Computed values

tetragonal NbKO3 / vdW-DF-cx / volume per atom: 13 Å^3/atom [experiment: volume = 12.98 Å³/atom (diffraction)]
SnNi3 (space group I4/mmm) / r2SCAN+rVV10 / volume per atom: 12 Å^3/atom [experiment: SnNi3 (Fm-3m): volume = 13.37 Å³/atom (diffraction)]